Simulation summary

compound & space group & case & theory & result & measured \\
\hline
NaN3 & I4/mcm & - & r²SCAN+rVV10 & theoretical band gap 4.10 eV & - \\
ZrMnRbF$_{7}$ & Cmcm, orthorhombic & - & r²SCAN+U & formation energy -3.59 eV/atom & - \\
Cs3Sb7 & P63mc & - & HSE06 & theoretical band gap 1.75 eV & - \\
spinel monocalcium ferrite & - & - & r2SCAN & largest atomic moment 3.91 μB; magnetisation 0.00 T; lead of parallel spins over the best other order -53 meV per magnetic atom & CaFe2O4 (Pnma): ordered moment 4 μB (for Fe, 4.2 K) \\
BeGeN$_{2}$ & Pna2$_{1}$, orthorhombic & start: r²SCAN & G0W0@r²SCAN & least direct gap by G0W0 from r2SCAN 5.53 eV; excess of the least direct gap over the band gap by G0W0 from r2SCAN 0.00 eV & BeGeN2 (Pmc21): band gap 4.9 eV (powder, diffuse reflectance) \\
ordered RaW$_{0.5}$Mo$_{0.5}$O$_{3}$ & R-3m, rhombohedral & - & r²SCAN+U & density 9.64 g/cm³; energy above competing phases 19 meV/atom & - \\
LiScVO4 & Imma & - & r²SCAN+U & magnetic moment 0.00 μB/atom & - \\
Al$_{2}$CoZr$_{4}$ & Cmmm, orthorhombic & - & r2SCAN & largest atomic moment 1.64 μB; magnetisation 0.11 T; size of the spin polarisation at Fermi level 12 %; lead of parallel spins over the best other order 2 meV per magnetic atom & - \\